r²SCAN predicts that EuZn2Ge2 (space group I4/mmm) has a magnetization M of 1.40 μB/atom. When EuZn2Ge2 (I4/mmm) is measured, the saturation moment per atom is 1.32 μB (powder, in a saturating field, 2 K, magnetization at 5.5 T).
r²SCAN predicts that the (001) indium(I) selenide surface (space group C2/m) (12.2 Å slab) has a calculated band-gap energy of 0.45 eV.
HISS gives the (010) CaMg2Rh surface (space group Pnma) (11.7 Å slab) (remark: doubtful: it includes the strain energy of another functional's geometry) an E_surf of 0.82 J/m^2.
HSE06 predicts that the (101) surface of Ta2VMo3 (space group P4/mmm) (11.9 Å film) (remark: doubtful: it includes the strain energy of another functional's geometry) has an E_surf of 3.32 J/m^2.
r²SCAN predicts that In2Al2PSb3 (space group Cmm2) has a bulk modulus B_0 of 55 GPa.
AM05 gives a neutral Na vacancy in NaAu3ZrTe4 (space group P-43m) (36-atom cell) a calculated largest spacing between adjacent energy levels near the Fermi level of 0.616 eV and a calculated energy gap between occupied and unoccupied states of 0.000 eV.
PBEsol predicts that LiSr2RuO6 (space group I4/m) (remark: doubtful) has a Hill shear modulus of 36.91 GPa, an E_VRH of 98.29 GPa, an elastic stiffness c11 of 174.7 GPa, an elastic stiffness c12 of 51.77 GPa, an elastic stiffness c13 of 73.64 GPa and an elastic stiffness c33 of 130.1 GPa.
r²SCAN gives the (0001) surface of CdSb2 (space group P-3m1) (11.0 Å film) an average nearest-neighbor distance ⟨d_NN⟩ of 2.901 angstrom, a slab thickness between the outermost nuclei of 9.190 angstrom and a min. internuclear distance of 2.868 angstrom.
r²SCAN gives the (11-20) ZrInSeS surface (space group R3m) (7.2 Å slab) an average nearest-neighbor distance ⟨d_NN⟩ of 2.573 angstrom, a slab thickness between the outermost nuclei of 6.316 angstrom and a min. internuclear distance of 2.433 angstrom.
rev-vdW-DF2 gives AlBiS2 (space group P2/c) a DOS near E_F (about ±0.2 eV) of 0.102 states/eV per atom.
r2SCAN+rVV10 predicts that the (110) TiW4 surface (space group I4/m) (5.0 Å slab) has an E_surf of 4.34 J/m^2.
LDA gives Ir2RhS8 (space group P-1) a calculated band-gap energy of 0.00 eV.
r²SCAN gives Ga3AlAsSb3 (space group Pmm2) an a of 4.258 angstrom, a b lattice parameter of 8.526 angstrom and a unit-cell edge length c of 6.020 angstrom.
BEEF-vdW gives the (101) beta-MoNi4 surface (11.9 Å slab) (remark: doubtful: it includes the strain energy of another functional's geometry) an E_surf of 2.66 J/m^2.
MACE-MPA-0 (machine-learned potential) predicts that Nb4NiInC2 (space group P-6m2) (remark: without LO-TO splitting) has a maximum zone-center phonon frequency (no LO-TO splitting) of 509 1/cm.
PBEsol predicts that the (111) Tl2ReCl6 surface (space group Fm-3m) (11.2 Å slab) (remark: not the ground state) has an E_vac − E_VBM of 5.54 eV.
r²SCAN predicts that Li substituting for Au in SrAu3Ag2 (space group P6/mmm) (1 in 18) has a substitutional energy of -0.31 eV.
HSE06 gives Cs4Pd2Te3Se (space group Pm) a calculated band-gap energy of 1.81 eV.
HSE06 predicts that a P-on-Se substitution (P_Se) (site 1 of 2) in La5AlSe8 (space group I-4) (site fraction 1/16) (remark: doubtful) has a substitutional energy of 1.38 eV.
r2SCAN+D4+SOC gives a 2D form of AlAsSiS (space group P3m1) (2L) an effective mass of electrons of 0.69 m₀.
LDA predicts that the (11-20) surface of ZrTiB4 (space group P6/mmm) (7.7 Å film) (remark: doubtful: it includes the strain energy of another functional's geometry) has an E_surf of 4.23 J/m^2.
r²SCAN gives the (10-11) Ag4Sn2Se5 surface (space group R-3m) (7.2 Å slab) a DOS near E_F (about ±0.2 eV) of 0.534 states/eV per atom.
HSE06 gives Re substituting for Nb (12-fold site) in Nb5Te4 (space group I4/m) (1 in 25) a DOS near E_F (about ±0.4 eV) of 0.325 states/eV per atom.
PBEsol predicts that the (110) manganese mononitride surface (space group I4/m) (5.3 Å slab) has a DOS near E_F (about ±0.2 eV) of 0.912 states/eV per atom.